Compound; Symmetry; System; Functional; Remark; Volume per atom [Å3/atom]; measured
corundum-type gallium sesquioxide; -; -; MACE-MPA-0 (machine-learned potential); -; 10.0; Ga2O3 (C2/m): volume = 10.44 Å³/atom (273 K, diffraction)
β-tetrabromogermane; -; under 2 GPa pressure; rev-vdW-DF2; -; 29.2; GeBr4 (P21/c) at ambient pressure: volume = 34.68 Å³/atom (93 K, diffraction)
Hg₂SnSeTe₂; P-3m1, no. 164; -; PET-OMat-S (machine-learned potential); -; 28.7; -
SnGe2; C2/m; -; MACE-MPA-0 (machine-learned potential); -; 27.0; -
AlB2-type hafnium diboride; -; -3% strain applied along the [0001] axis; DFT (PBE); -; 9.8; unstrained HfB2 (P6/mmm): volume = 9.90 Å³/atom (diffraction)
2H-tungsten(IV) selenide; P6₃/mmc, no. 194; (0001) in-plane biaxial strain of -1%; PET-OMAD-S+D3(BJ) (machine-learned potential); -; 18.5; unstrained WSe2 (P63/mmc): volume = 20.15 Å³/atom (diffraction)
Ba2CuSe3; P-6; -; DFT (PBE); -; 40.4; -
YLa₃O₆; P3m1, no. 156; (0001) in-plane biaxial strain of +1%; AM05; -; 15.5; -
HgCd₃S₃Se; Pm, no. 6; -1.5% strain applied along the [001] axis; DFT (PBEsol); -; 25.7; -
zincite (zinc monoxide); -; (0001) in-plane biaxial strain of +1.5%; Tersoff (force field); -; 12.0; unstrained ZnO (P63mc): volume = 11.90 Å³/atom (293 K, diffraction)
CuRuLa₂Sb₄; P-4m2, no. 115; (100) in-plane biaxial strain of +0.5%; DFT (PBE); -; 25.6; -
YScTa2O8; P2; -; DFT (PBEsol); -; 12.1; -
B2 YZn; -; -; DFT (PBE); -; 22.9; volume = 22.90 Å³/atom (diffraction)
SnZrS₄; P2/m, no. 10; under 2 GPa pressure; DFT-LDA; -; 20.6; -
SnAg₈Se₆; Pmn2₁, no. 31; (001) in-plane biaxial strain of +3%; DFT (PBE); -; 24.5; unstrained SnAg8Se6 (Pmn21): volume = 22.80 Å³/atom (diffraction)
M'-yttrium orthotantalate; P2/c, no. 13; (100) in-plane biaxial strain of -3%; DFT (PBEsol); -; 11.6; unstrained YTaO4 (P2/c): volume = 12.21 Å³/atom (diffraction)
Al₃NAsSb; P3m1, no. 156; -; PET-OMat-S (machine-learned potential); -; 20.5; -
Ga₆PSb₅; Cm, no. 8; -; PBE+D3; -; 28.1; -
Co₃CdO₄; Pm-3m, no. 221; -; DFT (PBEsol); not the ground state; 10.3; -
AlCo₄Si₄; P4/mmm, no. 123; -; DFT (PBE); -; 11.7; -
BiPb₁₁; Pmm2, no. 25; +1.6% strain applied along the [001] axis; optB88-vdW; -; 33.8; -
FeTe₂ (iron ditelluride); P-3m1, no. 164; -; rev-vdW-DF2; not the ground state; 22.8; FeTe2 (Pnnm): volume = 21.44 Å³/atom (diffraction)
NbZrF₆; Fm-3m, no. 225; -; DFT (PBE); -; 18.3; -
CsTlI2; P-3m1; -; SCAN; -; 50.1; -